DFT results

PBE+D3(BJ) run on CdPtCl6 (R-3m, rhombohedral) finished: hole conductivity effective mass (directional harmonic mean) = 2.527 mₑ
r2SCAN+D3(BJ) run on ZnGeCl6 (R-3, rhombohedral) finished: hole conductivity effective mass (directional harmonic mean) = 1.012 mₑ
r2SCAN run on calcite-type gallium orthoborate, (0001)-plane biaxial strain: +1.2% (remark: doubtful) finished: hole conductivity effective mass (directional harmonic mean) = 1.467 mₑ
PBE run on LaYO3 (lanthanum yttriate) (P3m1, trigonal), (0001)-plane biaxial strain: +1.2% (remark: doubtful) finished: hole conductivity effective mass (directional harmonic mean) = 1.222 mₑ
SCAN run on ordered Cd0.2Zn0.8S (R3m, rhombohedral) finished: hole conductivity effective mass (directional harmonic mean) = 0.581 mₑ
WC run on Ge2ZrTiO6 (P4mm, tetragonal) finished: hole conductivity effective mass (directional harmonic mean) = 0.615 mₑ
WC run on ordered AlP0.8As0.2 (Imm2, orthorhombic), -3% [100] uniaxial strain, lateral dimensions fixed finished: hole conductivity effective mass (directional harmonic mean) = 0.419 mₑ, strain energy = 9.277 meV/atom, stress along the uniaxial loading direction (positive for tension) = -4.789 GPa
GFN1-xTB (tight binding) run on ordered Si0.5Ge0.5 (Cm, monoclinic), uniaxial strain ε = -0.8% along [010] (remark: doubtful: the gap is so narrow that the bands may be inverted) finished: hole conductivity effective mass (directional harmonic mean) = 0.176 mₑ
PBEsol+D3(BJ) run on Cs4Au6S5 (P31m, trigonal) (remark: doubtful: it relaxed to a cell whose proportions differ from the given one's by over 8%) finished: hole conductivity effective mass (directional harmonic mean) = 1.406 mₑ
PBE run on SrPbHf2O6 (Amm2) finished: hole conductivity effective mass (directional harmonic mean) = 0.635 mₑ
vdW-DF-C09 run on 3R-WS2 (R3m), -1.2% biaxial strain in the (0001) plane finished: hole conductivity effective mass (directional harmonic mean) = 0.658 mₑ, strain energy = 4.873 meV/atom, mean in-plane stress (negative in compression) = -3.818 GPa; vs experiment: WS2 (single layer, P63/mmc): hole mass = 0.4 m_e (monolayer, film, 110 K, ARPES)
PBE+D3(BJ) run on CdSn2ZnO4 (P4mm, tetragonal), at a pressure of 6 GPa finished: hole conductivity effective mass (directional harmonic mean) = 1.121 mₑ
PBEsol run on HfZr2TiO8 (Pm, monoclinic), (100)-plane biaxial strain: -2.25% (remark: doubtful) finished: hole conductivity effective mass (directional harmonic mean) = 1.361 mₑ
PBE run on ordered GaSe0.5S0.5, atomically thin sheet, in-plane strain: +3%, biaxial (remark: doubtful) finished: hole conductivity effective mass (directional harmonic mean) = 2.361 mₑ
PBE+D3(BJ) run on WMoS4 (R3m), +1.2% biaxial strain in the (0001) plane finished: hole conductivity effective mass (directional harmonic mean) = 0.603 mₑ, strain energy = 4.326 meV/atom, mean in-plane stress (negative in compression) = 3.409 GPa
PBEsol run on Y3Ga2Al3N8 (Pm, monoclinic) finished: hole conductivity effective mass (directional harmonic mean) = 1.519 mₑ
WC run on Ba2ZrPbO6 (Fm-3m), +1.5% biaxial strain in the (111) plane finished: hole conductivity effective mass (directional harmonic mean) = 1.348 mₑ
r2SCAN run on ordered Ga0.5Al0.5P (Pmc2_1, orthorhombic), uniaxial strain ε = +2.4% along [001] finished: hole conductivity effective mass (directional harmonic mean) = 0.356 mₑ
rSCAN run on InGaAlP3 (Imm2, orthorhombic) finished: hole conductivity effective mass (directional harmonic mean) = 0.253 mₑ
PBEsol run on HfGe2SiO8 (P2/m) finished: hole conductivity effective mass (directional harmonic mean) = 1.625 mₑ
LDA run on Zn4Ta2O9 (P-3c1, trigonal), (0001)-plane biaxial strain: -1.5% finished: hole conductivity effective mass (directional harmonic mean) = 1.448 mₑ, strain energy = 5.657 meV/atom, mean in-plane stress (negative in compression) = -5.492 GPa
PBEsol run on SnHgBi4Te8, atomically thin sheet (remark: doubtful: the gap is so narrow that the bands may be inverted) finished: hole conductivity effective mass (directional harmonic mean) = 0.279 mₑ
rVV10 run on YSc2InN4 (I-4m2, tetragonal) finished: hole conductivity effective mass (directional harmonic mean) = 0.424 mₑ
LDA run on Rb2AgSbCl6 (Fm-3m), +2.4% biaxial strain in the (111) plane, other dimensions held finished: hole conductivity effective mass (directional harmonic mean) = 0.343 mₑ, strain energy = 6.854 meV/atom, mean in-plane stress (negative in compression) = 1.702 GPa